According to PBE, Li2TaSbN4 in C2/m has a volume of 11.2 Å³/atom. Measurements on AgInS2 (R-3m) find a volume of 19.76 Å³/atom (diffraction). At the PBEsol level, AgInS2 in Ama2, orthorhombic shows a volume of 23.9 Å³/atom. According to PBEsol, Ti4Ru2C3N3 in Pm, monoclinic has a volume of 9.7 Å³/atom. According to MACE-MPA-0 (machine-learned potential), NbReSi in P-62m has a volume of 15.0 Å³/atom. At the rVV10 level, GeCr2SiTe6 in R3, rhombohedral shows a volume of 28.7 Å³/atom. At the PET-OMat-S (machine-learned potential) level, SnHfO4 in I41md, tetragonal shows a volume of 12.7 Å³/atom. At the PBE+D3(BJ) level, MoSeTe in R3m, rhombohedral shows a volume of 21.8 Å³/atom. According to PET-MAD-S 1.6 (machine-learned potential), Sc3In2GaN6 in P2/m, monoclinic has a volume of 11.4 Å³/atom.